Formula; Space group; Functional; Result; measured
trigonal FeLaN2; P3121; r2SCAN linear response; "magnon bandwidth by linear response 343 meV; Curie-Weiss temperature by linear response -2109 K; magnon speed by linear response 116.9 km/s"; -
rhombohedral LaO3W; R-3c; r2SCAN linear response; "magnon bandwidth by linear response 263 meV; Curie-Weiss temperature by linear response -952 K; magnon speed by linear response 92.7 km/s"; -
RbFeZnAs2; I-4m2; r2SCAN linear response; "magnon bandwidth by linear response 181 meV; Curie-Weiss temperature by linear response -1071 K; magnon speed by linear response 77.9 km/s"; -
Rb2CoPtF6; P4/mmm; r2SCAN linear response; "magnon bandwidth by linear response 253 meV; Curie-Weiss temperature by linear response -471 K; magnon speed by linear response 42.2 km/s"; -
tetragonal As2FeGa; I-42d; r2SCAN linear response; "magnon bandwidth by linear response 163 meV; Curie-Weiss temperature by linear response -951 K; magnon speed by linear response 68.8 km/s"; -
orthorhombic CoLiNNa; Pmmm; r2SCAN linear response; "magnon bandwidth by linear response 589 meV; Curie-Weiss temperature by linear response -1164 K; magnon speed by linear response 303.3 km/s; mean-field Néel temperature by linear response 1474 K"; -
Ruddlesden–Popper FFeO3Sr2; -; r2SCAN linear response; "magnon bandwidth by linear response 100 meV; Curie-Weiss temperature by linear response -816 K; magnon speed by linear response 41.5 km/s"; -
tetragonal Br2Ca3Fe2O4; I4/mmm; r2SCAN linear response; "magnon bandwidth by linear response 364 meV; Curie-Weiss temperature by linear response 1235 K"; -
orthorhombic CuFeS2; Pna21; r2SCAN linear response; "magnon bandwidth by linear response 170 meV; Curie-Weiss temperature by linear response -1184 K; magnon speed by linear response 62.2 km/s"; -
tetragonal CrNdOS; P4/nmm; r2SCAN linear response; "magnon bandwidth by linear response 227 meV; Curie-Weiss temperature by linear response -3074 K; magnon speed by linear response 70.3 km/s"; -
cubic CoH6NaTh; F-43m; r2SCAN linear response; magnon bandwidth by linear response 84 meV; -
tetragonal As2BaFe2; I4/mmm; r2SCAN linear response; "magnon bandwidth by linear response 302 meV; Curie-Weiss temperature by linear response -938 K; magnon speed by linear response 91.9 km/s"; highest magnon energy 200 meV (roughly, in the low-temperature orthorhombic phase, at 7 K, by inelastic neutron scattering, on coaligned single crystals)
tetragonal CoNa2S2; P-4m2; r2SCAN linear response; "magnon bandwidth by linear response 58 meV; Curie-Weiss temperature by linear response -317 K; magnon speed by linear response 24.7 km/s"; -
Nd2CrN2S; Pmmn; r2SCAN linear response; "magnon bandwidth by linear response 174 meV; Curie-Weiss temperature by linear response -1095 K; magnon speed by linear response 74.1 km/s"; -
tetragonal CuO4Sc2; I4/mmm; r2SCAN linear response; "magnon bandwidth by linear response 556 meV; Curie-Weiss temperature by linear response -160 K; magnon speed by linear response 177.1 km/s; mean-field Néel temperature by linear response 485 K"; -
rhombohedral O3SiV; R-3; r2SCAN linear response; "magnon bandwidth by linear response 330 meV; Curie-Weiss temperature by linear response -1944 K; magnon speed by linear response 97.1 km/s; mean-field Néel temperature by linear response 1728 K"; -
tetragonal CoCsO2; I-42d; r2SCAN linear response; "magnon bandwidth by linear response 142 meV; Curie-Weiss temperature by linear response -771 K; magnon speed by linear response 50.0 km/s; mean-field Néel temperature by linear response 929 K"; -
tetragonal CuKMnS2; I-4m2; r2SCAN linear response; "magnon bandwidth by linear response 66 meV; Curie-Weiss temperature by linear response -570 K; magnon speed by linear response 27.0 km/s"; -
rhombohedral F15Ni2Pd3Rb5; R-3m; r2SCAN linear response; magnon bandwidth by linear response 289 meV; -
tetragonal BrCl4Cs2Mn; P4/mmm; r2SCAN linear response; "magnon bandwidth by linear response 33 meV; Curie-Weiss temperature by linear response -235 K; magnon speed by linear response 26.9 km/s"; -
monoclinic BiCuFe2PbSe6; Cm; r2SCAN linear response; "magnon bandwidth by linear response 134 meV; Curie-Weiss temperature by linear response -935 K; magnon speed by linear response 58.3 km/s"; -
tetragonal BrCl2KNi; P4/mmm; r2SCAN linear response; "magnon bandwidth by linear response 211 meV; Curie-Weiss temperature by linear response -707 K; magnon speed by linear response 98.3 km/s"; -
LiRuO3; R3c; r2SCAN linear response; "magnon bandwidth by linear response 151 meV; Curie-Weiss temperature by linear response -757 K; magnon speed by linear response 47.3 km/s"; -
Sr3Fe2O5Br2; I4/mmm; r2SCAN linear response; "magnon bandwidth by linear response 131 meV; Curie-Weiss temperature by linear response -1221 K; magnon speed by linear response 47.1 km/s"; -